Task: estimate the MACE-MPA-0 (machine-learned potential) result for Ba2In6Cd in No. 164.
Answer: volume per atom 30.5 Å^3/atom

Q: What does DFT (LDA) give for skippenite (Bi2Se2Te)?
A: The volume per atom is 29.0 Å^3/atom.
When it is measured, the volume is 29.43 Å³/atom (diffraction).

Task: estimate the optB88-vdW result for CsRbAg2Br6 in No. 123 (P4/mmm ordered phase, 33% dissimilar pairs) (remark: doubtful: it includes the strain energy of another functional's geometry).
Answer: energy relative to the I-4m2 ordering -1.121 meV per atom

Q: What does DFT (r2SCAN) give for RbCs5As2 in No. 156?
A: The VRH shear modulus G is 3.19 GPa, the aggregate Young's modulus Y (VRH) is 8.73 GPa, the C11 is 15.64 GPa, the C12 is 12.16 GPa, the C13 is 4.14 GPa and the C33 is 27.25 GPa.

Q: What does SevenNet-0 (machine-learned potential) give for La3ZnN in No. 123?
A: The incompressibility is 52 GPa.

Q: What does DFT (LDA) give for In3GaAs3P in No. 123 ((001)-plane biaxial strain: +2.4%, cell clamped out of plane)?
A: The calculated energy band gap is 0.00 eV.

Task: estimate the hybrid DFT (HSE06) result for InAlO3 in No. 161 (ε_biax = -3% in the (10-10) plane).
Answer: calculated energy band gap 4.18 eV

Q: What does hybrid DFT (HSE06) give for SrIn2CdCl6 in No. 146?
A: The calculated Eg (direct) is 4.471 eV and the harmonic mean of the directional hole effective masses is 4.648 m₀.

Q: What does DFT (r2SCAN) give for Al8N2P4SbAs in Amm2 (-1.5% uniaxial strain along [001])?
A: The lattice parameter a is 7.683 Å, the unit-cell parameter b is 7.506 Å, the c is 10.21 Å, the density is 3.182 g/cm3, the average nearest-neighbor distance is 2.162 Å and the shortest bond length from P to its first coordination sphere is 2.334 Å.

Q: What does WC give for Cs2TcFCl5 in No. 107 (remark: doubtful: it includes the strain energy of another functional's geometry)?
A: The heat of formation is -1.71 eV per atom.

Q: What does SevenNet-0 (machine-learned potential) give for Ba3Nb2HfO9 in P-3m1?
A: The minimum optical phonon frequency ω_min at the Γ point (imaginary modes negative) is 86.38 1/cm.

Q: What does PBEsol+DMFT give for TiVO4 in No. 26?
A: The largest paramagnetic-state d-shell local moment at long times is 0.851 μB, the maximum instantaneous local moment of a d shell is 1.572 μB and the QP mass enhancement is 3.476.

Q: What does DFT (r2SCAN) give for BaFeSeO6 in P312?
A: The volume per atom is 13.5 Å^3/atom.

Task: estimate the evGW0@r2SCAN result for BeCdSiO4 in No. 82 (in the BeCdGeO4 lattice).
Answer: calculated Eg (direct) 5.699 eV

Q: What does vdW-DF give for Ga2Al4N5P in P3m1?
A: The average DOS within approximately ±0.4 eV of the Fermi level is 0.047 states/eV per atom.

Task: estimate the DFT-PBEsol result for AlB2-type tantalum diboride (ε_biax = -1.5% in the (10-10) plane).
Answer: volume per atom 8.9 Å^3/atom
In experiments on unstrained TaB2 (P6/mmm), the volume is 8.98 Å³/atom (diffraction).